r2SCAN+rVV10 predicts that LaCuTeSe [P2_1/c] has an energy of formation of -1.42 eV per atom. r2SCAN gives HfTa5C6 [C2/m] an energy of formation of -0.77 eV per atom. r2SCAN predicts that Y2CoNiC [P4/mmm] has an energy of formation of -0.29 eV per atom. r2SCAN predicts that BaSr2NbO5 [Immm] has an energy of formation of -2.99 eV per atom. r2SCAN gives Nb2Zn2Al [Cmmm] an energy of formation of -0.22 eV per atom. r2SCAN predicts that Ca12MgCu5 [Immm] has an energy of formation of -0.04 eV per atom. r2SCAN gives RbK2TbV2O8 [P-3m1] an energy of formation of -2.81 eV per atom. r2SCAN+rVV10 predicts that Rb2KAs2 [C2/c] has an energy of formation of -0.48 eV per atom. r2SCAN+rVV10 gives indium(III) bromide [C2/m] an energy of formation of -1.01 eV per atom. Measurements on it find a formation enthalpy of -428.8 kJ/mol (at 298 K). r2SCAN predicts that La2Cu5Ge3 [Ibam] has an energy of formation of -0.47 eV per atom. r2SCAN gives Sc2MgIn5 [Amm2] an energy of formation of -0.35 eV per atom. r2SCAN+rVV10 gives C24H30N8NiO12 [P-1] an energy of formation of -0.24 eV per atom.